Calculated properties

Q: What does MACE-MPA-0 (machine-learned potential) give for Cu2 Sb1 Sn1 (No. 160)?
A: The lowest optical-branch frequency at the BZ center (negative for an imaginary mode) is 74.64 1/cm.

Task: estimate the GGA-PBEsol result for InO (Immm).
Answer: lowest optical-branch frequency at the BZ center (negative for an imaginary mode) 131.0 1/cm

Q: What does r²SCAN give for Cd1 Hg1 Mg1 S3 (No. 115)?
A: The heat of formation is -0.90 eV/atom.

As measured, Al2 Ga1 N3 (alloy, P63mc) has a band gap of 4.87 eV (film, optical transmittance and reflectance).
Task: estimate the GGA-PBEsol result for Al2 Ga1 N3 (No. 119) (ε_biax = -3% in the (001) plane).
Answer: computed lowest direct band-gap energy E_dir 3.274 eV